formula	symmetry	theory	result	observed
intermetallic NiCuBe$_2$	P4/mmm	r2SCAN, from the Fermi surface	average plasma frequency 6.83 eV	-
intermetallic TcRh$_2$	Cmcm	DFT-r2SCAN	reflectance at a wavelength of 58.4 nm from time-dependent density functional theory 28.5 %; reflectance at a wavelength of 30.4 nm from time-dependent density functional theory 0.98 %; TD-DFT optical penetration depth δ$_p$ at λ = 58.4 nm 3.8 nm; TD-DFT optical penetration depth δ$_p$ at λ = 30.4 nm 13.9 nm	-
HfNI	Pmmn	HSE06+D3	magnetic moment 0.00 μB/atom	-
WC-type zirconium monosulfide	-	DFT-r2SCAN	cell volume per atom 17.9 Å^3/atom	ZrS (P4/nmm): volume = 19.88 Å³/atom (diffraction)